First-principles data

1. monoclinic W2Mo3 (C2/m), -0.75% uniaxial strain along [100]: r²SCAN volume per atom 15.8 Å3/atom
2. CsLaCl4 (R-3m), at 6 GPa: rSCAN volume per atom 28.6 Å3/atom
3. CuCrS2 (R-3m): MACE-MPA-0 (machine-learned potential) volume per atom 18.6 Å3/atom [measured: CuCrS2 (R3m): volume 16.35 Å³/atom (300 K, diffraction)]
4. monoclinic InGa2AlAs4 (Cm), -0.75% uniaxial strain along [001]: LDA volume per atom 23.4 Å3/atom